DFT results

AlSc$_{2}$BN$_{4}$ (#8) by PBEsol → ⟨d$_{NN}$⟩ (Sc site, 4-fold coordination) 2.099 Å
Ge2ZrSiO6 (Pmm2) by r2SCANh → computed direct band gap 3.330 eV
nickel by r2SCAN → atomic volume 10.5 Å3/atom [observed: volume 10.94 Å³/atom (293 K, diffraction)]
Ni$_{5}$CoPdMn (#25) by PBEsol → ρ 9.541 g/cm³, average distance from each atom to its closest neighbor 2.479 Å, a 3.542 Å, b-axis length 3.557 Å, c lattice constant 7.097 Å, ⟨d$_{NN}$⟩ (Pd site, 12-fold coordination) 2.532 Å
ReSTe (#160) by r2SCAN+rVV10 → average DOS within approximately ±0.2 eV of the Fermi level 0.784 states/eV per atom, mean magnitude of the group velocity on the Fermi surface 3.008 10⁵ m/s
PdCaBr$_{6}$ (#148) by PET-MAD-S 1.6 (machine-learned potential) → atomic volume 28.8 Å3/atom
BeSO4 (I-4), at 4 GPa by PBE (remark: without LO-TO splitting) → top zone-centre optical mode 1081 cm⁻¹
Pb2CoCdO4 (P4/mmm) by PBEsol (remark: doubtful) → total magnetic moment per atom 0.23 μB/atom